Calculated properties

[rev-vdW-DF2] Sc2Ge2Se2S3 [P3m1]: calculated energy gap = 0.89 eV
[HSE06+D3(BJ)] GeSi3O8 [Cmmm], -1.5% uniaxial strain along [010]: calculated energy gap = 5.74 eV
[B3LYP] tetradymite-type Sb2SeTe2, +1.5% uniaxial strain along [11-20] (remark: doubtful: the gap is so narrow that the bands may be crossed or inverted): calculated energy gap = 0.04 eV [experiment: unstrained Sb2SeTe2 (R-3m): band gap = 0.34 eV (296 K, optical transmission)]
[GGA-PBE] silicon(IV) oxide [P6_222], +1% uniaxial strain along [0001], other dimensions held: calculated energy gap = 5.47 eV [experiment: unstrained SiO2 (quartz, P3121): band gap = 9.0 eV (approximate)]